DFT results

compound; symmetry; case; observed; functional; remark; result
anti-Ruddlesden-Popper Ba4Bi2O; -; -; -; PET-OMat-S+D3(BJ) (machine-learned potential); -; compression modulus 34 GPa
ordered Ga0.25Al0.75N; Pm; Pm atomic arrangement with 38% mixed pairs; -; PET-OMat-S (machine-learned potential); -; E_form -1.23 eV atom⁻¹
WTaS2Se2; Pm; -; -; PBE+D3(BJ); -; density of states N(E) averaged over approximately E_F ± 0.4 eV 0.423 states/eV per atom
Au3SbS3; R3c; -; -; DFT-PBEsol; -; calculated band-gap energy 0.78 eV
PdAu2In3; Cmmm; -; -; DFT-PBEsol; -; calculated band-gap energy 0.00 eV
ordered BeTe0.75Se0.25; P-43m; -; -; PBE0; -; calculated band-gap energy 3.40 eV
ordered Cd0.75Hg0.25Te; Cm; (100) biaxial strain, ε = +2%; -; DFT-PBEsol; -; "elastic strain energy 5.658 meV atom⁻¹; half-trace of the in-plane stress tensor (compression negative) 1.372 GPa"
HfZrS4; P-3m1; -; -; SevenNet-l3i5+D3(BJ) (machine-learned potential); without LO-TO splitting; top zone-centre optical mode 369 cm-1
H2NiO2; P-3m1; initial space group P-3m1; ordered moment 2 μB (beta, brucite type, powder, for Ni, neutron diffraction); rev-vdW-DF2; -; "C44 35.90 GPa; largest local spin magnetic moment μ_spin 1.587 μB; Poisson's ratio from the Hill-averaged bulk and shear moduli 0.239"
ditantalum pentoxide; Cmmm; (001) biaxial strain, ε = +1.6%; -; PET-OMAD-S (machine-learned potential); -; "elastic strain energy 11.86 meV atom⁻¹; half-trace of the in-plane stress tensor (compression negative) 8.296 GPa"
ordered K0.75Na0.25CuMoN2; I-4m2; external pressure of 3 GPa; -; DFT-PBE; -; ΔV/V -4.365 %
InYSc2N4; Pmm2; -; -; PET-OMAD-S (machine-learned potential); without LO-TO splitting; top zone-centre optical mode 608 cm-1